formula	symmetry	system	experiment	functional	remark	result
KNaH4N2	Pm	under 4.5 GPa pressure	-	mBJ	doubtful	orientationally averaged effective hole mass (harmonic average) 2.286 mₑ
HfZr3O8	C222	+3% equibiaxial strain in (100), other strain components zero	-	DFT-LDA	-	average nearest-neighbor distance 2.086 Å; distance from zirconium to the closest atom in its first coordination shell 2.092 Å; largest Zr–ligand distance in the first coordination shell 2.173 Å
WMoS4	-	sheet, -0.5% biaxial strain in its plane	-	GFN1-xTB (tight binding)	-	electron band mass 0.52 mₑ
KBiO2	R-3m	-	KBiO2 (C2/c): volume 18.92 Å³/atom (diffraction)	GGA-PBEsol	-	volume per atom 17 Å3/atom
MnFeTe2	P-3m1	-	-	GGA-PBE	doubtful	density of states within about 0.2 eV of the Fermi energy 0.467 states/eV per atom; spin polarization around the Fermi energy 39.61 %
PbCd5S2Se4	Cm	-1.5% [010] uniaxial strain	-	DFT-LDA	-	electron band mass 0.18 mₑ
Ru5NiGe3Si3	Imm2	+2.4% uniaxial strain along [010], other dimensions held	-	PBEsol+SOC	-	density of states within about 0.4 eV of the Fermi energy 0.438 states/eV per atom
PbBi2TiO6	R3	-	-	DFT-LDA	-	orientationally averaged effective hole mass (harmonic average) 0.864 mₑ
MgZnO2	Pm	[001], [010] shear strain component = +1.5%	-	GGA-PBEsol	-	electron band mass 0.25 mₑ
SnSSe	-	nanosheet	-	DFT-LDA	doubtful	conduction band minimum below the vacuum level 5.3 eV
Hf3P4	I-43d	-	-	r²SCAN	-	density of states within about 0.4 eV of the Fermi energy 0.136 states/eV per atom
LuSi2NbO8	I-4m2	(001) plane strained biaxially by -1.5%	-	GGA-PBE	-	energy difference ΔE with respect to the unstrained lattice 5.654 meV per atom; mean in-plane normal stress in the tension-positive convention -5.594 GPa
La2ScAl3O9	Cmmm	-	-	r²SCAN	-	computed Eg (direct) 2.775 eV
Hf3TiO8	Immm	-	-	PET-OMat-S (machine-learned potential)	-	volume per atom 12 Å3/atom
CoCl2	-	nanosheet, uniaxial strain εyy = +2%, y in-plane and ⊥ shortest lattice vector	-	HSEsol	doubtful: the step to a band edge, which was taken from another method's bands, may not hold here	conduction band minimum below the vacuum level 4.2 eV
InGa3N3Sb	Pmm2	+0.8% [100] uniaxial strain	-	MACE-MPA-0 (machine-learned potential)	-	energy difference ΔE with respect to the unstrained lattice 0.389 meV per atom; uniaxial stress (tension positive) 0.954 GPa